Computed values

GW (G0W0@r2SCAN) predicts that magnesium orthosilicate (space group Cmc2_1) has a computed largest energy gap near the Fermi level of 7.778 eV and a computed ε(lowest unoccupied) − ε(highest occupied) of 7.778 eV. When Mg2SiO4 (forsterite, Pnma) is measured, the optical gap is 7.5 eV (single crystal, onset of absorption, possibly excitonic, band gap may be higher, optical transmission).

HSE06 hybrid DFT predicts that K2CO3 (space group P21/c) has a computed largest energy gap near the Fermi level of 5.779 eV and a computed ε(lowest unoccupied) − ε(highest occupied) of 5.779 eV.

HSE06 hybrid DFT predicts that the Sb_Te defect in Ca4BiTe2Br (space group I4/mmm) (1 in 10) (remark: doubtful: the k-mesh, or the interpolation on it, may be too coarse) has a computed largest energy gap near the Fermi level of 1.449 eV, a M_tot per cell of 1 μB and a maximum spin magnetic moment on a single atom of 0.133 μB.

HSE06 hybrid DFT predicts that Mg substituting for Al (site 1 of 4) in Al7P6As (space group Imm2) (1 in 14) (remark: doubtful) has a computed largest energy gap near the Fermi level of 1.716 eV, a M_tot per cell of 0.000 μB and a maximum spin magnetic moment on a single atom of 0.000 μB.

HSE06 hybrid DFT predicts that V2OF4 (space group P-1) has a computed largest energy gap near the Fermi level of 2.744 eV, a computed ε(lowest unoccupied) − ε(highest occupied) of 2.744 eV and a maximum spin magnetic moment on a single atom of 1.595 μB.

HSE06 hybrid DFT gives the P_S defect (next to 2 Hg and 2 Zn) in HgZn5S3Se3 (space group Pm) (1 in 6) a computed largest energy gap near the Fermi level of 1.861 eV and a computed ε(lowest unoccupied) − ε(highest occupied) of 0.000 eV.

HSE06 hybrid DFT gives NaAlPO4F (space group C2/c) a computed largest energy gap near the Fermi level of 7.681 eV and a computed ε(lowest unoccupied) − ε(highest occupied) of 7.681 eV.

HSE06 hybrid DFT predicts that the F_i[0] defect in NiRhF6 (space group R-3) (32-atom cell) (remark: doubtful) has a computed largest energy gap near the Fermi level of 1.898 eV.

HSE06 hybrid DFT gives K2MnGeF6 (space group R-3) a computed largest energy gap near the Fermi level of 4.073 eV, a computed ε(lowest unoccupied) − ε(highest occupied) of 4.073 eV and a maximum spin magnetic moment on a single atom of 4.434 μB.

HISS gives the Se_S defect in germanium disulfide (space group I-42d) (1 in 32) a computed largest energy gap near the Fermi level of 4.161 eV and a computed ε(lowest unoccupied) − ε(highest occupied) of 4.161 eV. Experiment gives undoped GeS2 (amorphous) an optical gap of 3.07 eV.

HSE06+D3(BJ) predicts that the Na_Mg defect (site 1 of 2) in MgSnO2 (space group Fmm2) (16.7% Na) has a computed largest energy gap near the Fermi level of 3.338 eV and a computed ε(lowest unoccupied) − ε(highest occupied) of 0.000 eV.

PBEsol+U gives LuVO4 (space group C2/c) a computed largest energy gap near the Fermi level of 2.899 eV and a computed ε(lowest unoccupied) − ε(highest occupied) of 2.899 eV. When LuVO4 (I41/amd) is measured, the band gap is 3.87 eV (luminescence excitation spectra).

HSEsol predicts that the As_Se defect in a sheet of Ga4TeSeS2 (1 in 4) has a computed largest energy gap near the Fermi level of 1.392 eV, a computed ε(lowest unoccupied) − ε(highest occupied) of 0.745 eV, a M_tot per cell of 1 μB and a maximum spin magnetic moment on a single atom of 0.303 μB.

r2SCAN+D3(BJ) gives a vanadium substitutional on zirconium in zirconium silicate (space group I4_1/amd) (1 in 8) a computed largest energy gap near the Fermi level of 1.408 eV and a computed ε(lowest unoccupied) − ε(highest occupied) of 1.408 eV. In experiments on undoped ZrSiO4 (body-centred tetragonal, I41/amd), the band gap is 6.5 eV (approximate experimental value).

DD-RSH-CAM predicts that Fe substituting for Si in akimotoite (MgSiO3) (space group R-3) (1 in 14) (remark: doubtful) has a computed largest energy gap near the Fermi level of 5.490 eV. Experiment gives undoped MgSiO3 (enstatite, Pbca) a band gap of 8.8 eV (300 K, normal-incidence specular reflectance).

HSE12 predicts that the Pd_In defect in cubic indium nitride (1 in 16) has a computed largest energy gap near the Fermi level of 0.778 eV, a computed ε(lowest unoccupied) − ε(highest occupied) of 0.778 eV, a M_tot per cell of 3 μB and a maximum spin magnetic moment on a single atom of 1.324 μB. In the lab, undoped InN (zincblende, F-43m) shows a band gap of 0.61 eV (direct).

optB88-vdW gives Ga2AlBN4 (space group P-42m) a computed largest energy gap near the Fermi level of 3.029 eV and a computed ε(lowest unoccupied) − ε(highest occupied) of 3.029 eV.

DFT-LDA gives Ag3TaSSe3 (space group R3m) a computed largest energy gap near the Fermi level of 1.277 eV and a computed ε(lowest unoccupied) − ε(highest occupied) of 1.277 eV.

r2SCAN+rVV10 predicts that scheelite-type barium tungstate (space group I4_1/a) has a computed largest energy gap near the Fermi level of 5.236 eV and a computed ε(lowest unoccupied) − ε(highest occupied) of 5.236 eV.

r2SCAN meta-GGA predicts that the P_Al[0] defect (next to 1 As and 3 P) in GaAl3P3As (space group Amm2) (32-atom cell) has a computed largest energy gap near the Fermi level of 0.688 eV and a computed ε(lowest unoccupied) − ε(highest occupied) of 0.084 eV.

r2SCAN+D3(BJ) gives the Cs_K defect in potassium hexafluoroiridate(IV) (space group P-3m1) (1 in 6) a computed largest energy gap near the Fermi level of 2.518 eV and a computed ε(lowest unoccupied) − ε(highest occupied) of 0.429 eV.

MGGAC gives a neutral O vacancy (site 1 of 3) in YCrO4F (space group C2/m) (28-atom cell) (remark: doubtful) a computed largest energy gap near the Fermi level of 1.241 eV.

DFT-LDA gives the V_Zn[0] defect in Cd3ZnSe2Te2 (space group Amm2) (32-atom cell) a computed largest energy gap near the Fermi level of 0.530 eV and a computed ε(lowest unoccupied) − ε(highest occupied) of 0.000 eV.

DD-r2SCANH predicts that lithium orthoniobate (space group P2/c) has a computed largest energy gap near the Fermi level of 6.833 eV and a computed ε(lowest unoccupied) − ε(highest occupied) of 6.833 eV.